Calculated properties

Within GGA-PBEsol, tetragonal Cs3BrI2 (P4/mmm) (remark: without LO-TO splitting) is found to have a highest phonon wavenumber at q = 0 (without LO–TO splitting) of 88 cm^-1.

trigonal ScIn2Ga3N6 (P31m) was studied in GGA-PBEsol, where its computed smallest valence-to-conduction band gap at the same k-point equals 1.462 eV.

Within r2SCAN+rVV10, monoclinic CsLiH4SO5 (Cm) (+3% biaxial strain parallel to (001)) (remark: doubtful) is found to have a reciprocal of the direction-averaged inverse hole effective mass of 3.287 m_e.

anatase TiO2 (I41/amd) (-1% uniaxial strain along [001]) was studied in LDA, where its average transverse strain equals 0.283 %.

Within SevenNet-0 (machine-learned potential), orthorhombic CoNiCu2 (Imm2) (uniaxial strain ∥ [001]: +3%, transverse dimensions constant) is found to have an energy relative to the unstrained structure of 7.162 meV per atom and an axial stress under uniaxial loading (tensile positive) of 6.551 GPa.

trigonal Au4Cu2Pd3Sn3 (P3m1) was studied in GGA-PBE, where its E_form equals 0.03 eV per atom.

Within GGA-PBEsol, Mn6In2CN (P4/mmm) (-1.5% biaxial strain in the (001) plane) is found to have an a of 3.782 Å, a c of 7.751 Å, a volumetric mass density of 8.767 g/cm^3, a ⟨dNN⟩ of 2.052 Å, a smallest first-neighbour distance of carbon of 1.891 Å and a longest C bond length in the first coordination shell of 1.965 Å.

Within PET-OMat-S (machine-learned potential), tetragonal KCs3BrICl2 (P4/mmm) (+1.5% shear deformation between [001] and [100]) is found to have an energy relative to the unstrained structure of 0.111 meV per atom and a shear stress component of 0.053 GPa.

Mn2Co4GeSb (R-3m) (-2% biaxial strain in the (0001) plane) was studied in LDA, where its spin polarisation near the Fermi level equals -30.50 %, its largest single-site spin moment (m_max) equals 2.949 Bohr magnetons and its mean biaxial stress (tension positive) equals -7.883 GPa.

monoclinic Bi3As (Cm) was studied in PET-OMat-S (machine-learned potential) (remark: without LO-TO splitting), where its highest phonon wavenumber at q = 0 (without LO–TO splitting) equals 149 cm^-1.

Within GGA-PBEsol, monoclinic InAuS3 (Cc) (+0.75% biaxial strain parallel to (001)) is found to have an energy relative to the unstrained structure of 0.150 meV per atom and a mean biaxial stress (tension positive) of 0.346 GPa.

Within MACE-MPA-0 (machine-learned potential), monoclinic RuCo6Ni (Pm) (-0.75% [001] uniaxial strain) is found to have an energy relative to the unstrained structure of 0.688 meV per atom and an axial stress under uniaxial loading (tensile positive) of -2.587 GPa.

tetragonal Pb2Mg3As2O2 (I4/mmm) was studied in r²SCAN, where its computed smallest valence-to-conduction band gap at the same k-point equals 1.117 eV.

Within PW91, orthorhombic HfZrNb2O8 (Pmm2) (-0.5% biaxial strain parallel to (001)) is found to have an energy relative to the unstrained structure of 0.873 meV per atom and a mean biaxial stress (tension positive) of -2.723 GPa.

Within PBEsol+U, rhombohedral CrF3 (R-3c) is found to have a magnetic moment per atom of 0.75 Bohr magnetons per atom.

Within revPBE, orthorhombic BaSrTi2O6 (Amm2) is found to have a computed energy band gap of 1.81 eV. In experiments on Ba0.5Sr0.5TiO3 (alloy, Pm-3m), the optical gap is 3.96 eV (film).

Within LDA, hexagonal PbSb (P-6m2) is found to have a mean atomic volume of 27.5 Å³/atom.

Within GGA-PBEsol, orthorhombic Ti2VC3 (Immm) (+0.5% biaxial strain parallel to (100)) is found to have a longest Ti bond length in the first coordination shell of 2.140 Å and an out-of-plane strain ε⊥ for the (100) orientation of -0.262 %.

tetragonal Fe2Si3 (P-4c2) (+0.75% [100] uniaxial strain) was studied in GGA-PBEsol (remark: doubtful: the gap is so narrow that the bands may be inverted), where its reciprocal of the direction-averaged inverse hole effective mass equals 0.576 m_e.

Within HSE06@PBE, HfGe2SiO8 (Cmmm) (+3.6% uniaxial strain along [010], other dimensions held) is found to have a computed smallest valence-to-conduction band gap at the same k-point of 4.022 eV.

Within GGA-PBEsol, Ni3Cu3Sn2 (P-6m2) (+3% shear strain between [11-20] and [1-100]) is found to have a D(E) averaged from about 0.2 eV below to about 0.2 eV above EF of 0.518 states/eV per atom, an energy relative to the unstrained structure of 1.724 meV per atom and a shear stress component of 1.435 GPa.

Within GGA-PBE, Cu2NiSe3 (P-6m2) (at 4.5 GPa) is found to have a computed energy band gap of 0.00 eV.

HfZr3O8 (P-4m2) (+1.8% shear strain between [110] and [001]) was studied in HSE06@PBE, where its computed smallest valence-to-conduction band gap at the same k-point equals 6.185 eV.

rhombohedral ZnGeN2 (R3m) was studied in LDA, where its mean atomic volume equals 11.2 Å³/atom. When ZnGeN2 (Pna21) is measured, the volume is 11.40 Å³/atom (diffraction).

Within GGA-PBE, oldhamite (CaS) (+1.2% biaxial strain parallel to (111)) is found to have a lowest Γ-point phonon frequency excluding acoustic modes (imaginary reported as negative) of 206.1 cm^-1, a mean high-frequency relative permittivity of 4.959, a directionally averaged long-wavelength refractive index of 2.227 and a linear birefringence (e-ray index minus o-ray index) of -0.009.

Within GGA-PBEsol, orthorhombic Ti2TaVO8 (Pmm2) (+4.5% shear deformation between [100] and [001]) is found to have a magnetic moment per atom of 0.13 Bohr magnetons per atom.

Within rev-vdW-DF2, monoclinic Pt2SSeTe2 (Pm) (-2% biaxial strain parallel to (001)) is found to have a longest S bond length in the first coordination shell of 2.502 Å and an out-of-plane strain ε⊥ for the (001) orientation of 1.498 %.

cubic Ba2AgSb (Fm-3m) (+1.12% shear deformation between [110] and [001]) was studied in GGA-PBE, where its ⟨dNN⟩ equals 3.604 Å, its smallest first-neighbour distance of antimony equals 3.609 Å and its longest Sb bond length in the first coordination shell equals 3.641 Å.

Within TPSS, orthorhombic Li5PS4Cl2 (Amm2) (-1.5% [010] uniaxial strain) is found to have a computed energy band gap of 2.93 eV.

Within AM05, hexagonal Li3N (P6/mmm) (-0.5% biaxial strain parallel to (0001)) (remark: without LO-TO splitting) is found to have a highest phonon wavenumber at q = 0 (without LO–TO splitting) of 685 cm^-1.

Within PBE+D3, monoclinic Sn6C5 (C2/m) is found to have an E_form of 1.39 eV per atom.

orthorhombic AlB3P4 (Imm2) was studied in PBE+D3(BJ), where its volumetric mass density equals 2.262 g/cm^3, its ⟨dNN⟩ equals 1.911 Å, its a equals 3.338 Å, its c equals 5.980 Å and its average distance from the P site to its first coordination shell equals 1.912 Å.